Q: What does r²SCAN with independent particles and HSE06's gap, where absorption reaches 1 per μm give for ordered K<sub>2</sub>Se<sub>0.5</sub>S<sub>0.5</sub> (R-3m) (remark: by direct transitions alone, 0.20 eV above the indirect gap)?
A: The optical absorption edge taken at α = 1 μm⁻¹ is 3.26 eV.

Experiment gives PtPb (P63/mmc) a formation enthalpy of -69.39 kJ/mol (high-temperature direct synthesis calorimetry).
Task: estimate the r2SCAN meta-GGA result for hexagonal PtPb.
Answer: ΔE<sub>f</sub> -0.31 eV per atom